rock-salt calcium telluride (Fm-3m) by HSEsol => aggregate shear modulus 26.7 GPa, Young's modulus of a randomly oriented polycrystal 65.8 GPa, orientation-averaged Poisson's ratio 0.233, C11 94.3 GPa, C12 14.6 GPa, C13 14.6 GPa
AlB2-type chromium diboride by optB88-vdW => aggregate shear modulus 182 GPa, Young's modulus of a randomly oriented polycrystal 440 GPa, orientation-averaged Poisson's ratio 0.206, C11 598 GPa, C12 132 GPa, C13 97.8 GPa [experiment: shear modulus 175 GPa (single crystal, 300 K, rectangular parallelepiped resonance), Young's modulus 540 GPa, Poisson's ratio 0.207 (300 K, Hill average of measured elastic constants), C11 583.7 GPa (single crystal, 300 K, rectangular parallelepiped resonance), C12 117.3 GPa (single crystal, 300 K, rectangular parallelepiped resonance), C13 119.7 GPa (single crystal, 300 K, rectangular parallelepiped resonance)]
C15 ZrCr2 (Fd-3m) by vdW-DF-cx => aggregate shear modulus 54.7 GPa, Young's modulus of a randomly oriented polycrystal 150 GPa, orientation-averaged Poisson's ratio 0.370, C11 261 GPa, C12 158 GPa, C13 158 GPa
MnP-type nickel monosilicide by r2SCAN meta-GGA => aggregate shear modulus 90.2 GPa, Young's modulus of a randomly oriented polycrystal 232 GPa, orientation-averaged Poisson's ratio 0.289, C11 298 GPa, C12 177 GPa, C13 99.9 GPa [experiment: NiSi (Pnma): Young's modulus 132 GPa (average in polycrystalline thin film)]
nickel (Ni) by r2SCAN+rVV10 => aggregate shear modulus 113 GPa, Young's modulus of a randomly oriented polycrystal 290 GPa, orientation-averaged Poisson's ratio 0.288, C11 322 GPa, C12 180 GPa, C13 180 GPa [experiment: shear modulus 77 GPa (annealed), Young's modulus 207 GPa (fcc, average), Poisson's ratio 0.31 (fcc), C11 250 GPa (298 K), C12 147.3 GPa (single crystal, 293 K, adiabatic)]
calcite-type zinc carbonate by revTPSS => aggregate shear modulus 54.8 GPa, Young's modulus of a randomly oriented polycrystal 144 GPa, orientation-averaged Poisson's ratio 0.311, C11 253 GPa, C12 112 GPa, C13 79.1 GPa
ZrW2O8 (P213) by revTPSS => aggregate shear modulus 30.4 GPa, Young's modulus of a randomly oriented polycrystal 82.4 GPa, orientation-averaged Poisson's ratio 0.354, C11 146 GPa, C12 68.3 GPa, C13 68.3 GPa [experiment: C11 161.8 GPa (0 K, resonant ultrasound), C12 75.5 GPa (0 K, resonant ultrasound)]
Re2P (Pnma) by r2SCAN meta-GGA => aggregate shear modulus 196 GPa, Young's modulus of a randomly oriented polycrystal 488 GPa, orientation-averaged Poisson's ratio 0.243, C11 673 GPa, C12 214 GPa, C13 203 GPa
sodium magnesium fluoride (NaMgF3) (Pnma) by DFT-LDA => aggregate shear modulus 47.2 GPa, Young's modulus of a randomly oriented polycrystal 119 GPa, orientation-averaged Poisson's ratio 0.265, C11 159 GPa, C12 49.3 GPa, C13 62.6 GPa [experiment: shear modulus 46.7 GPa (orthorhombic perovskite, single crystal, 298 K, isotropic average)]
forsterite (Mg2SiO4) (Pnma) by revPBE+D3 => aggregate shear modulus 80.2 GPa, Young's modulus of a randomly oriented polycrystal 198 GPa, orientation-averaged Poisson's ratio 0.237, C11 195 GPa, C12 70.4 GPa, C13 67.1 GPa [experiment: shear modulus 80.3 GPa (forsterite), Young's modulus 198 GPa (296 K, from the bulk modulus and Poisson's ratio measured by Chung), Poisson's ratio 0.242 (296 K, quoted from Chung)]
CsCl-type ruthenium aluminide by optB86b-vdW => aggregate shear modulus 109 GPa, Young's modulus of a randomly oriented polycrystal 279 GPa, orientation-averaged Poisson's ratio 0.281, C11 329 GPa, C12 155 GPa, C13 155 GPa [experiment: shear modulus 106 GPa (polycrystal, experimental column of Table 8), Young's modulus 267 GPa, Poisson's ratio 0.28 (polycrystal, experimental column of Table 8)]
potassium chloride (KCl) by r2SCAN meta-GGA => aggregate shear modulus 10.5 GPa, orientation-averaged Poisson's ratio 0.268, C11 45.9 GPa, C12 5.7 GPa, C13 5.7 GPa, C33 45.9 GPa [experiment: shear modulus 10.5 GPa (isotropic-solid value), Poisson's ratio 0.29 (rocksalt), C11 40 GPa (NaCl type, single crystal), C12 6.9 GPa (sylvite, single crystal, 298 K)]
NaI (Fm-3m) by vdW-DF-cx => aggregate shear modulus 9.56 GPa, Young's modulus of a randomly oriented polycrystal 24.0 GPa, orientation-averaged Poisson's ratio 0.256, C11 36.7 GPa, C12 6.2 GPa, C13 6.2 GPa [experiment: shear modulus 8.56 GPa (rock salt, single crystal, 298 K, Hill average of single-crystal constants, ultrasonic pulse), Young's modulus 22 GPa, Poisson's ratio 0.28 (single crystal, 300 K, isotropic average of handbook single-crystal elastic constants), C11 30.25 GPa, C12 9 GPa (single crystal)]
lillianite (Bi2Pb3S6) by revTPSS => aggregate shear modulus 21.2 GPa, Young's modulus of a randomly oriented polycrystal 55.9 GPa, orientation-averaged Poisson's ratio 0.320, C11 90.6 GPa, C12 40.1 GPa, C13 31.5 GPa
dicalcium nitride (Ca2N) (R-3m) by r2SCAN+rVV10 => aggregate shear modulus 16.3 GPa, Young's modulus of a randomly oriented polycrystal 42.6 GPa, orientation-averaged Poisson's ratio 0.310, C11 108 GPa, C12 29.7 GPa, C13 5.9 GPa
zircon-type holmium phosphate by PBE+D3 => aggregate shear modulus 65.8 GPa, Young's modulus of a randomly oriented polycrystal 172 GPa, orientation-averaged Poisson's ratio 0.308, C11 282 GPa, C12 30.0 GPa, C13 98.6 GPa [experiment: Young's modulus 170 GPa (polycrystal, 98% dense), Poisson's ratio 0.299 (polycrystal, 98% dense)]
aluminum arsenide (AlAs) by SCAN => aggregate shear modulus 45.1 GPa, Young's modulus of a randomly oriented polycrystal 113 GPa, orientation-averaged Poisson's ratio 0.252, C11 117 GPa, C12 55.5 GPa, C13 55.5 GPa [experiment: shear modulus 42.4 GPa, Young's modulus 116 GPa, Poisson's ratio 0.27, C11 119.9 GPa (zincblende), C12 57.2 GPa (zinc blende, 300 K)]
α-alumina (R-3c) by rVV10 => aggregate shear modulus 143 GPa, Young's modulus of a randomly oriented polycrystal 356 GPa, orientation-averaged Poisson's ratio 0.241, C11 446 GPa, C12 148 GPa, C13 106 GPa [experiment: shear modulus 158 GPa (corundum, ceramic, 99.9% pure, 1-6 um grains), Young's modulus 400 GPa (corundum, ceramic, sintered), Poisson's ratio 0.25 (dense ceramic), C11 497 GPa (trigonal, single crystal, 298 K, adiabatic), C12 162.6 GPa (sapphire, single crystal), C13 116 GPa (trigonal (rhombohedral), single crystal)]
orthorhombic cesium lead bromide by AM05 => aggregate shear modulus 6.97 GPa, Young's modulus of a randomly oriented polycrystal 18.4 GPa, orientation-averaged Poisson's ratio 0.322, C11 27.2 GPa, C12 9.6 GPa, C13 16.2 GPa [experiment: Young's modulus 15.8 GPa]
Cd2SiO4 (Fddd) by r2SCAN+D3 => aggregate shear modulus 46.3 GPa, Young's modulus of a randomly oriented polycrystal 125 GPa, orientation-averaged Poisson's ratio 0.345, C11 205 GPa, C12 74.1 GPa, C13 139 GPa
rock-salt europium monoxide by BLYP => aggregate shear modulus 58.0 GPa, Young's modulus of a randomly oriented polycrystal 143 GPa, orientation-averaged Poisson's ratio 0.229, C11 172 GPa, C12 45.8 GPa, C13 45.8 GPa [experiment: C11 192 GPa (single crystal, 78 K, ultrasonic velocities), C12 42.5 GPa (78 K)]
cubic Laves phase lanthanum dialuminide by B3LYP => aggregate shear modulus 39.8 GPa, Young's modulus of a randomly oriented polycrystal 98.8 GPa, orientation-averaged Poisson's ratio 0.241, C11 133 GPa, C12 28.8 GPa, C13 28.8 GPa [experiment: C11 144 GPa]
zinc-blende CuCl (F-43m) by r2SCAN meta-GGA => aggregate shear modulus 8.79 GPa, Young's modulus of a randomly oriented polycrystal 25.1 GPa, orientation-averaged Poisson's ratio 0.427, C11 65.0 GPa, C12 53.9 GPa, C13 53.9 GPa [experiment: shear modulus 8.9 GPa, Young's modulus 24.8 GPa, Poisson's ratio 0.396 (zincblende, Hill average from single-crystal stiffnesses, ultrasonic pulse), C11 45.4 GPa (sphalerite), C12 36.3 GPa (single crystal, 300 K)]
YB6 (Pm-3m) by r2SCAN0 => aggregate shear modulus 82.1 GPa, Young's modulus of a randomly oriented polycrystal 215 GPa, orientation-averaged Poisson's ratio 0.307, C11 497 GPa, C12 29.6 GPa, C13 29.6 GPa [experiment: Young's modulus 383 GPa]